First-principles data

CdSiP₂ (I-42d) / revTPSS / elastic constant C33: 98.5 GPa / elastic constant C44: 50.7 GPa / elastic constant C66: 47.3 GPa
hexagonal CrH / BLYP / elastic constant C33: 411 GPa / elastic constant C44: 155 GPa / elastic constant C66: 112 GPa
CrVO4-type VInO₄ / revTPSS / elastic constant C33: 137 GPa / elastic constant C44: 42.9 GPa / elastic constant C66: 32.8 GPa
PbF2 (Fm-3m) / HSE06+D3 / elastic constant C33: 113 GPa / elastic constant C44: 23.5 GPa / elastic constant C66: 23.5 GPa [experimental value: C44 24.52 GPa (cubic, single crystal)]
α-Al₂O₃ (R-3c) / r2SCAN0 / elastic constant C33: 535 GPa / elastic constant C44: 161 GPa / elastic constant C66: 179 GPa [experimental value: C33 496 GPa (sapphire, single crystal), C44 147.4 GPa (sapphire, single crystal, 298 K, resonance), C66 167 GPa (trigonal, single crystal)]
filled skutterudite Ru₄LaSb₁₂ / vdW-DF3-opt2 / elastic constant C33: 197 GPa / elastic constant C44: 39.6 GPa / elastic constant C66: 39.6 GPa
scheelite-type LuLiF₄ / vdW-DF3-opt2 / elastic constant C33: 173 GPa / elastic constant C44: 40.6 GPa / elastic constant C66: 22.8 GPa
hexagonal close-packed Zn / DFT-r2SCAN / elastic constant C33: 56.3 GPa / elastic constant C44: 37.5 GPa / elastic constant C66: 78.1 GPa [experimental value: C33 63.5 GPa (single crystal, 300 K), C44 39 GPa (hexagonal, single crystal), C66 63 GPa (single crystal)]
orthorhombic OsB₂ / LAK / elastic constant C33: 754 GPa / elastic constant C44: 186 GPa / elastic constant C66: 208 GPa
TiOCl (Pmmn) / revPBE+D3 / elastic constant C33: 37.7 GPa / elastic constant C44: 24.9 GPa / elastic constant C66: 47.8 GPa
CrLiGe₂O₆ pyroxene / PBE+D3 / elastic constant C33: 164 GPa / elastic constant C44: 56.0 GPa / elastic constant C66: 63.2 GPa
NbSe₃ (P2₁/m) / HSE06+D3 / elastic constant C33: 128 GPa / elastic constant C44: 42.2 GPa / elastic constant C66: 31.5 GPa
monoclinic Sn₅Cu₆ / optB88-vdW / elastic constant C33: 120 GPa / elastic constant C44: 26.8 GPa / elastic constant C66: 32.6 GPa
zincblende InP (F-43m) / r2SCAN+D3 / elastic constant C33: 100 GPa / elastic constant C44: 46.3 GPa / elastic constant C66: 46.3 GPa [experimental value: C44 46 GPa (cubic ZnS structure)]
cubic Hf₃N₄ (I-43d) / AM05 / elastic constant C33: 474 GPa / elastic constant C44: 148 GPa / elastic constant C66: 148 GPa
titanite-type CaSi₂O₅ (C2/c) / DFT-HSE06 / elastic constant C33: 376 GPa / elastic constant C44: 36.6 GPa / elastic constant C66: 98.6 GPa